{"formula": "RuNbS4", "sg": "P-6m2, no. 187", "xc": "rVV10", "atomic volume [Å^3/atom]": 19}
{"formula": "Rh5B4", "sg": "P6_3/mmc, no. 194", "case": "-1.5% uniaxial strain along [11-20]", "xc": "PET-OMAD-S (machine-learned potential)", "atomic volume [Å^3/atom]": 11, "observed": "unstrained Rh5B4 (P63/mmc): volume 10.72 Å³/atom (diffraction)"}
{"formula": "BaSnO2", "sg": "P4mm, no. 99", "case": "-1.5% biaxial strain in the (001) plane", "xc": "LDA", "remark": "doubtful: it relaxed to a cell whose proportions differ from the given one's by over 8%", "atomic volume [Å^3/atom]": 17}
{"formula": "SnSiO4", "sg": "C2, no. 5", "case": "-0.75% uniaxial strain along [010]", "xc": "PBEsol", "atomic volume [Å^3/atom]": 18}